First-principles data

MgMnPt2 (Pmmm), at 4.5 GPa
functional: DFT (r2SCAN)
density of states within about 0.4 eV of the Fermi level: 0.287 states/eV per atom
highest zone-centre vibration of the computed cell: 315.0 cm⁻¹
largest spin moment on one atom: 4.164 μB

titanium tritelluride (#11)
functional: HISS
density of states within about 0.4 eV of the Fermi level: 0.239 states/eV per atom

magnesium aluminate spinel, uniaxially strained by -4.5% along [111]
functional: HSEsol
calculated band gap: 7.02 eV

gallium(III) selenide (#109), +1.2% biaxial strain parallel to (001)
functional: r2SCAN+D3(BJ)-ATM
mean electronic relative permittivity: 5.416
long-wavelength refractive index (mean over directions): 2.327
birefringence (extraordinary less ordinary index): -0.082
expt.: unstrained Ga2Se3 (F-43m): refractive index 2.7 (Wemple-DiDomenico fit to the index from reflectance below the gap); unstrained Ga2Se3 (phase not stated): electronic permittivity 8.9

SrGa4S7 (C2/c)
functional: DFT (r2SCAN)
mean distance from the S site to its first shell of neighbours: 2.281 Å

HgAs2S4 (#12)
functional: DFT-PBEsol
calculated smallest direct gap: 1.145 eV

SrTiN2 (#166)
functional: PET-OMAD-S (machine-learned potential)
remark: without LO-TO splitting
highest zone-center phonon: 627 cm-1

Ba4Te3O (#221)
functional: PET-MAD-S 1.6 (machine-learned potential)
bulk modulus: 34 GPa

HfZrTiTe6 (#149)
functional: r2SCAN+D3(BJ)
density of states within about 0.4 eV of the Fermi level: 0.378 states/eV per atom
highest zone-centre vibration of the computed cell: 229.4 cm⁻¹

FeAgO4 (#82)
functional: DFT-PBEsol
remark: without LO-TO splitting
highest zone-center phonon: 820 cm-1

aluminum nitride (#216), strained +1.12% in shear between [110] and [001]
functional: DD-r2SCANH
calculated band gap: 5.41 eV
expt.: unstrained AlN (zinc blende, F-43m): band gap 5.34 eV (indirect)

Ti5SnIn2O2 (#139)
functional: DFT (r2SCAN)
formation energy: -1.06 eV/atom

ordered Zr0.5Hf0.5Ir3 (#123)
functional: PET-MAD-S 1.6 (machine-learned potential)
volume: 15.4 Å³/atom

NaGaS2 (#164), using the NaInS2 cell parameters
functional: evGW0@r2SCAN
calculated smallest direct gap: 3.086 eV

BaMgPt2In (I-4m2), on the lattice of BaMgPt2Al
functional: DFT (r2SCAN)
resistivity at 300 K: 15.6 μΩ cm

B6AsP3Sb2 (#1)
functional: RPA@r2SCAN
formation energy: -0.13 eV/atom